CePdGa6 [#123], (100) biaxial strain, ε∥ = -3%, ε⊥ = 0 by SevenNet-0 (machine-learned potential) → strain energy Es 18.85 meV/atom, average in-plane stress (tensile positive) -5.692 GPa
LiSn2C4 [#38] by r²SCAN+rVV10 (remark: doubtful: it includes the strain energy of another functional's geometry) → formation energy from the elements 0.73 eV atom⁻¹
Ga4PAs2Sb [#156] by GFN1-xTB (tight binding) → volume 24.8 Å³ per atom
HfZr4O10 [#166], 3 GPa by PBE → a 3.598 Å, lattice constant c 44.07 Å, theoretical density 7.093 g/cm³, ⟨dNN⟩ 2.198 Å, minimum first-shell distance around Hf 2.177 Å, longest Hf bond length in the first coordination shell 2.197 Å
Ir3Te5Se [#8] by PBE → volume 23.8 Å³ per atom
WMo3Te8 [Imm2] by LDA → computed lowest direct band-gap energy E_dir 0.903 eV
YSc3Sb4 [#166] by PBEsol → theoretical density 5.784 g/cm³, ⟨dNN⟩ 2.926 Å, a 4.165 Å, lattice constant c 40.74 Å, mean distance between the antimony site and the 6 closest atoms 2.945 Å
MgPbSSe [#160] by PBE → conduction-band effective mass 0.29 mₑ
SnSi5C6 [P3m1] by PBE → orientationally averaged effective hole mass (harmonic average) 0.623 mₑ
zincblende BP, ε_biax = +2.25% in the (001) plane by GFN1-xTB (tight binding) (remark: without LO-TO splitting) → top zone-centre optical mode 759 cm^-1 [measured: unstrained BP (zinc blende, F-43m): highest zone-centre phonon = 794 cm⁻¹ (300 K, Raman scattering)]
In2SeS [#6], Pm chemical order, 56% hetero-pairs by PBE+D3(BJ) → energy difference ΔE with respect to the Pm arrangement having 50% dissimilar-atom pairs -0.732 meV/atom
gamma-TiH [P42/mmc], +1.2% biaxial strain in the (001) plane by PBEsol → wavenumber of the lowest-lying optical phonon at the Brillouin zone centre (negative if imaginary) 194.8 cm^-1
BaPbHf2O6 [P4/mmm] by r2SCAN → conduction-band effective mass 0.82 mₑ
PbSi3C4 [#156] by PBE → formation energy from the elements 0.36 eV atom⁻¹
SiIn [#119] by r2SCAN → density of states N(E) averaged over approximately EF ± 0.2 eV 0.465 states/eV per atom, average Fermi velocity 10.31 10⁵ m/s
SrTiO3 [P4mm] by PBE → volume 12.3 Å³ per atom [measured: SrTiO3 (Pm-3m): volume = 11.85 Å³/atom (diffraction)]
Fe2CoNi [#123] by EAM (force field) (remark: doubtful: it relaxed to a cell whose proportions differ from the given one's by over 8%) → wavenumber of the lowest-lying optical phonon at the Brillouin zone centre (negative if imaginary) 72.18 cm^-1
V4Ir7Si2 [Pbam] by PBE → a 6.165 Å, b 15.51 Å, lattice constant c 3.845 Å
Nb3Sn [#221] by LDA → density of states N(E) averaged over approximately EF ± 0.2 eV 1.028 states/eV per atom
hexagonal GaN by PBE → wavenumber of the lowest-lying optical phonon at the Brillouin zone centre (negative if imaginary) 136.0 cm^-1, relative permittivity εr (electronic contribution, averaged over directions) 5.965, polarization-averaged long-wavelength refractive index 2.442 [measured: electronic permittivity = 5.35 (hexagonal, 298 K), refractive index = 2.4 (hexagonal)]
HgTe [#216], uniaxially strained by +0.8% along [110] by LDA → volume 34.0 Å³ per atom [measured: unstrained HgTe (F-43m): volume = 33.85 Å³/atom (diffraction)]
wurtzite GaAs [P63mc], on the lattice of AlAs by GFN1-xTB (tight binding) → bulk modulus 96 GPa [measured: unstrained GaAs (cubic, F-43m): bulk modulus = 75 GPa]
GeSc2Se2Te2 [Imm2] by PBEsol → volume 25.4 Å³ per atom
Co3NiSi8 [#12] by PBE → minimum first-shell distance around Ni 2.346 Å, longest Ni bond length in the first coordination shell 2.360 Å
Na2Cd3Te4 [#215] by MS2 → computed lowest direct band-gap energy E_dir 1.274 eV
tetragonal HfO2, ε_biax = +0.8% in the (001) plane by PBE0@PBE → computed lowest direct band-gap energy E_dir 7.255 eV [measured: unstrained HfO2 (phase not stated): smallest direct gap = 5.9 eV]
VW2MoSe8 [P-6m2] by LDA → density of states N(E) averaged over approximately EF ± 0.4 eV 0.224 states/eV per atom, spin polarization near EF -8.78 %, largest local magnetic moment (spin contribution) 0.452 Bohr magnetons
Ge4S7Se [#156], ε_biax = +2% in the (0001) plane by PBE+D3(BJ) (remark: doubtful: the gap is so narrow that the bands may be crossed or inverted) → computed band gap Eg 0.03 eV
ScTaCl8 [#3] by PBE+D3(BJ) → computed lowest direct band-gap energy E_dir 2.148 eV
Mn2CoNi [#123] by r2SCAN → a 2.881 Å, lattice constant c 5.781 Å, theoretical density 7.873 g/cm³, ⟨dNN⟩ 2.487 Å
zincblende ZnS [#216] by Stillinger-Weber (force field) → bulk modulus 79 GPa [measured: bulk modulus = 77.1 GPa (cubic)]
Eu2Ni12P7 [#174] by PBE+U → a 9.129 Å, lattice constant c 3.709 Å